Computed values

We ran LDA on sphalerite-structure AlN:In (16.7 at.% of cations) (fully relaxed Al₄₀In₈N₄₈ supercell, one special quasi-random structure) (remark: not checked against measurements) and found that its a-axis length is 4.438 Å. When rock-salt MgO ((001) film clamped to the lattice of VN, space group I4/mmm, pseudocubic axes a ≤ b) is calculated with LDA (remark: not checked against measurements), the unit-cell dimension a is 4.045 Å, the b is 4.045 Å, the unit-cell dimension c is 4.235 Å and the volume per f.u. is 17.32 Å3. When layered hexagonal Al₀.₇₅Sc₀.₂₅N alloyed with Y (8.33% of the cation sublattice), flat layers imposed (wz (0001) in-plane lattice, ε∥ = -2%, 1 SQS, Al₃₂Sc₁₂Y₄N₄₈) is calculated with LDA (remark: not checked against measurements), the a-axis length is 3.200 Å and the cell length c is 4.580 Å. In experiments on BiNiMg (F-43m), a = 6.162 Å (MgAgAs type). We ran PBEsol on half-Heusler BiNiMg (F-43m, #216) and found that its unit cell dimension a is 6.180 Å. We ran r2SCAN on hexagonal Pb₃Zr₅Si (P6₃/mcm, #193) and found that its unit cell dimension a is 8.782 Å and its cell length c is 5.938 Å. We ran LDA on rutile TiO2 with 1 Hf for Ti in 8 formula units ((101) film clamped to the lattice of IrO2, space group P-1, the ideal rutile cell's axes) (remark: not checked against measurements; for one orientation of the dopants) and found that its unit-cell dimension a is 4.618 Å, its b is 4.440 Å, its unit-cell dimension c is 2.967 Å, its volume per f.u. is 30.41 Å3 and its largest deviation of α, β or γ from 90° is 1.2 degrees. We ran LDA on sphalerite-structure AlN:B (4.17 at.% of cations) (fully relaxed Al₄₆B₂N₄₈ supercell, one special quasi-random structure) (remark: not checked against measurements) and found that its a-axis length is 4.312 Å. We ran r2SCAN+rVV10 on zinc blende GaN co-doped with 8.33% Zn and 8.33% Si on the cation sites (fully relaxed Ga₄₀Zn₄Si₄N₄₈ supercell, one special quasi-random structure) (remark: not checked against measurements) and found that its a-axis length is 4.468 Å. When Be-alloyed rock-salt MgO containing 1 Be in place of Mg per 16 formula units ((111) film clamped to the lattice of NbN, space group Cm, pseudocubic axes a ≤ b ≤ c) is calculated with r2SCAN+rVV10 (remark: not checked against measurements), the unit-cell dimension a is 4.300 Å, the b is 4.312 Å, the unit-cell dimension c is 4.312 Å, the volume per f.u. is 19.91 Å3 and the largest deviation of α, β or γ from 90° is 2.9 degrees. When La,Ti-codoped polar orthorhombic (Pca2_1) ZrO₂ with La on 12.5% and Ti on 6.25% of the cation sites and compensating vacancies on 3.12% of the O sites (fully relaxed Zr₂₆La₄Ti₂O₆₂ supercell, one special quasi-random structure) is calculated with r2SCAN (remark: not checked against measurements; the polar phase is strongly distorted), the a-axis length is 5.275 Å, the lattice parameter b is 5.163 Å and the cell length c is 5.172 Å. We ran LDA on perovskite-phase SrTiO₃ with Si occupying 1 of the Ti sites in 8 formula units (sp. gr. R-3, zero applied stress, pseudo-cubic basis with c ≥ b ≥ a) (remark: not checked against measurements) and found that its unit-cell dimension a is 3.827 Å, its b is 3.827 Å, its unit-cell dimension c is 3.827 Å, its volume per f.u. is 56.04 Å3, its average bond angle at the anions bridging octahedra is 172.1 degrees and its largest deviation of α, β or γ from 90° is 0.1 degrees. When CuZrGeAs (P4/nmm) is measured, a = 3.716, c = 9.564 Å (single crystal, single-crystal X-ray diffraction). We ran r2SCAN on tetragonal CuZrGeAs (P4/nmm, #129) and found that its unit cell dimension a is 3.711 Å and its cell length c is 9.668 Å.